Computed values

bulk Janus 3R-MoSSe, 2D slab, 4-layer slab by rev-vdW-DF2 (remark: doubtful) -> ionization energy 3.89 eV
theta-Al2Cu (I4/mcm) by PBE+D4 -> density of states within about 0.2 eV of the Fermi level 0.332 states/eV per atom
Ba2Bi2O2Se3 (C2/m), (010) surface, 4.2 Å film by GGA-PBE -> calculated band gap 2.42 eV
beta-manganese(IV) oxide (P4$_{2}$/mnm), tin-on-manganese substitution, substitution level 1/8 by HSE -> net spin moment of the cell 3 μB, largest spin moment on one atom 2.562 μB
ordered Ta$_{0.5}$Nb$_{0.5}$Co$_{3}$ (Fm$\bar{3}$m), zirconium-on-tantalum substitution, substitution level 1/4 by GGA-PBEsol -> density of states within about 0.4 eV of the Fermi level 1.135 states/eV per atom
ZrCuSi$_{2}$ (1 0 0) (P4/nmm), film 3.7 angstroms in thickness by GGA-PBEsol -> surface energy 1.91 J/m²
vacancy-ordered double perovskite cesium hexachlorotungstate(IV), (1 1 0) face, film 7.2 angstroms in thickness by vdW-DF-C09 -> density of states within about 0.2 eV of the Fermi level 1.560 states/eV per atom
ordered W$_{0.75}$Mo$_{0.25}$Se$_{2}$ (P$\bar{6}$m2) by PBE+D3(BJ) -> lattice constant a 3.277 Å, lattice constant c 25.51 Å
rutile MnF2 (P42/mnm), Cu substituting for Mn, 1 in 8 by GGA-PBEsol -> lattice constant a 4.817 Å, lattice constant c 3.253 Å, mean distance from the doped site to its 6 nearest neighbours 2.103 Å, change in volume per atom -2.177 %
B1 hafnium(IV) carbide (0 0 1), film 11.6 angstroms in thickness by r²SCAN -> calculated band gap 0.00 eV
ellisite (Tl$_{3}$AsS$_{3}$) by GGA-PBEsol -> formation energy -0.29 eV per atom
2H-moly disulfide (P6$_{3}$/mmc), chlorine-on-sulfur substitution, biaxial ε$_{∥}$ = +1.5% on (0001), doping level 1/16 by PET-OMat-S+D3(BJ) (machine-learned potential) -> substitution energy 0.42 eV
In3GaSe4, sheet by PBE0@PBE -> calculated band gap 3.17 eV
ScTaRu$_{2}$Si$_{2}$ (1 0 0) (Pmn2$_{1}$), film 6.0 angstroms in thickness by GGA-PBE -> surface energy 2.33 J/m²
gamma-tellurium(IV) oxide (0 0 1), film 17.6 angstroms in thickness by HSE06@PBE -> calculated smallest direct gap 4.192 eV; vs experimental value: bulk TeO2 (alpha-TeO2 (paratellurite), P41212): smallest direct gap 3.79 eV (powder, diffuse reflectance spectroscopy)
ordered Si$_{0.5}$Ge$_{0.5}$ (0 0 1) (C2/m), 6.7 Å slab, dangling bonds saturated with H by r²SCAN -> ionization energy 5.18 eV